Computed values

Q: What does DD-PBE0 give for Cd3Sc3As3SeS2 [Cm]?
A: The calculated VBM–CBM gap is 2.31 eV.

Q: What does PET-MAD-S 1.6 (machine-learned potential) give for Li$_{2}$CaSiSe$_{4}$ [I-4]?
A: The K$_{0}$ is 31 GPa.

Task: estimate the DFT-r2SCAN result for Ga$_{2}$NAs [R3m] (at 12 GPa).
Answer: electron-phonon resistivity at 300 K 42.4 μΩ cm

Q: What does DD-RSH-CAM give for CdZnS$_{2}$ [Pmn2$_{1}$] (on the lattice of HgZnS2)?
A: The calculated VBM–CBM gap is 3.08 eV.

Q: What does SG4 give for rock-salt YN [Fm-3m] (+3.6% shear strain between [001] and [110])?
A: The calculated VBM–CBM gap is 0.00 eV.
In experiments on unstrained YN (Fm-3m), the band gap is 1.5 eV.

Q: What does DFT (LDA) give for RbAuF6 [R-3m] (remark: doubtful)?
A: The conduction-band effective mass is 2.89 m₀.

Task: estimate the DFT-PBEsol result for Pb$_{3}$Sn$_{2}$S$_{3}$Se$_{2}$ [R3m] (at 2 GPa).
Answer: V/N 25.1 Å³ per atom

Task: estimate the DFT (LDA) result for ottemannite tin sesquisulfide (-1.5% biaxial strain in the (001) plane).
Answer: V/N 21.8 Å³ per atom
When unstrained Sn2S3 (Pnma) is measured, the volume is 23.28 Å³/atom (diffraction).

Q: What does vdW-DF-C09 give for C [R-3m] (+3.6% uniaxial strain along [0001], other dimensions held) (remark: doubtful: the k-mesh, or the interpolation on it, may be too coarse; without LO-TO splitting)?
A: The highest phonon wavenumber at q = 0 (without LO–TO splitting) is 1610 cm-1.
In the lab, unstrained C (diamond, Fd-3m) shows a highest zone-centre phonon of 1332 cm⁻¹ (single crystal, Raman).

Q: What does PET-MAD-S 1.6 (machine-learned potential) give for Fr$_{2}$Na$_{3}$ICl$_{4}$ [Cm]?
A: The v$_{t}$ (polycrystal) is 1.327 km/s and the elastic-constant Debye temperature T$_{D}$ is 136.9 K.

Task: estimate the DFT (LDA) result for HfTiGe2O8 [I-4] (at 4 GPa).
Answer: V/N 9.5 Å³ per atom

Q: What does MS-PBEl give for CaPdAl6 [P4/mmm]?
A: The N(E) within ~0.2 eV of E$_{F}$ is 0.281 states/eV per atom.

Q: What does DFT-PBEsol give for Pd$_{2}$AgAs [Fm-3m] (on the lattice of Pd2AgSb)?
A: The N(E) within ~0.2 eV of E$_{F}$ is 0.478 states/eV per atom, the average Fermi velocity is 5.782 10⁵ m/s, the orientationally averaged unscreened plasma frequency is 5.306 eV and the ρ × λ (directional average) is 11.05 10⁻¹⁶ Ω m².

Q: What does DFT-PBEsol give for Au$_{3}$AgCu$_{2}$ [P4/mmm] (remark: without LO-TO splitting)?
A: The highest phonon wavenumber at q = 0 (without LO–TO splitting) is 201 cm-1.

Task: estimate the DFT-PBEsol result for CsCl-type InPd.
Answer: V/N 17.1 Å³ per atom

Q: What does DFT-PBEsol give for SrCu$_{2}$O$_{3}$ [Pmmn] (-0.5% uniaxial strain along [001])?
A: The frequency of the lowest Γ-point optical mode (negative values denote imaginary frequencies) is 31.93 cm-1.

Task: estimate the HSE06@PBE result for rutile tin dioxide [P4$_{2}$/mnm] (at 10 GPa).
Answer: calculated smallest direct gap 3.282 eV
In the lab, SnO2 (rutile, P42/mnm) at ambient pressure shows a band gap of 3.5 eV.

Q: What does DFT-HSE06 give for Sc4NS3 [Cmmm]?
A: The N(E) within ~0.2 eV of E$_{F}$ is 0.297 states/eV per atom, the Voigt–Reuss–Hill shear modulus is 83.62 GPa, the Hill-averaged Young's modulus is 204.0 GPa, the Poisson's ratio (Voigt–Reuss–Hill average) is 0.220, the longitudinal sound speed in the polycrystalline material is 7.856 km/s and the v$_{t}$ (polycrystal) is 4.708 km/s.

Task: estimate the SCAN result for Ca$_{2}$AuAl$_{7}$ [P-4m2] (remark: doubtful).
Answer: N(E) within ~0.2 eV of E$_{F}$ 0.172 states/eV per atom

Q: What does OFR2 give for Y$_{4}$CNS$_{2}$ [P2/m]?
A: The N(E) within ~0.2 eV of E$_{F}$ is 0.215 states/eV per atom.

Task: estimate the r2SCAN+D3(BJ) result for 3R-tungsten disulfide [R3m] (at 2 GPa).
Answer: frequency of the lowest Γ-point optical mode (negative values denote imaginary frequencies) 304.5 cm-1, lattice thermal conductivity at room temperature, averaged over x, y and z 134.2 W/m·K, κ$_{L}$ perpendicular to c at room temperature 197.6 W/m·K, c-axis κ$_{lat}$ at room temperature 7.342 W/m·K and isotopically pure lattice thermal conductivity κ$_{pure}$ at room temperature, averaged over x, y and z 188.9 W/m·K
When WS2 (P63/mmc) at ambient pressure is measured, the thermal conductivity is 53 W/(m K) (bilayer), the thermal conductivity is 124 W/(m K) (in the basal plane, 295 K) and the thermal conductivity is 2.9 W/(m K) (along c, 295 K, frequency-domain thermoreflectance).

Task: estimate the AM05 result for SrRu2S4O2 [C2] (-1% biaxial strain in the (001) plane).
Answer: N(E) within ~0.2 eV of E$_{F}$ 0.535 states/eV per atom

Q: What does DFT-PBEsol give for aluminum phosphide [P4$_{2}$/mnm]?
A: The V/N is 21.4 Å³ per atom.

Q: What does HISS+SOC give for HfRu$_{2}$B$_{2}$ [I4/mmm] (at 12 GPa) (remark: without LO-TO splitting)?
A: The highest phonon wavenumber at q = 0 (without LO–TO splitting) is 516 cm-1.